Calculated properties

* SrAu2O4 in I41/a: MACE-MPA-0 (machine-learned potential) average volume per atom 14.7 Å³ per atom [experimental value: volume = 13.88 Å³/atom (diffraction)]
* Y₂ScAlO₆ in R3̄, no. 148: vdW-DF-C09 average volume per atom 11.2 Å³ per atom
* In₃GaAlSb₅ in R3m, no. 160: PET-OMat-S (machine-learned potential) average volume per atom 33.9 Å³ per atom
* NiFe in R3̄m, no. 166: PET-OMat-S (machine-learned potential) average volume per atom 11.2 Å³ per atom [experimental value: NiFe (P4/mmm): volume = 11.49 Å³/atom (diffraction)]
* Zr2Ag in I4/mmm: GGA-PBE average volume per atom 21.5 Å³ per atom [experimental value: volume = 21.08 Å³/atom (diffraction)]
* NaAg₃C₂O₆ in P3̄m1, no. 164: GGA-PBE average volume per atom 13.7 Å³ per atom
* BiCuSeO in P4/nmm, no. 129: LDA average volume per atom 16.4 Å³ per atom
* ScInN2 in C2/m: vdW-DF2 average volume per atom 13.2 Å³ per atom
* ordered BaI₀.₂₅Cl₁.₇₅ in Pm, no. 6: LDA average volume per atom 28.2 Å³ per atom
* In₄PAs₂Sb in Pm, no. 6: GGA-PBEsol average volume per atom 29.1 Å³ per atom
* Mg3ZnSe2S2 in Cm: r²SCAN average volume per atom 23.5 Å³ per atom
* Sb₄SeSTe₄ in Pm, no. 6: PBE+D3(BJ) average volume per atom 29.6 Å³ per atom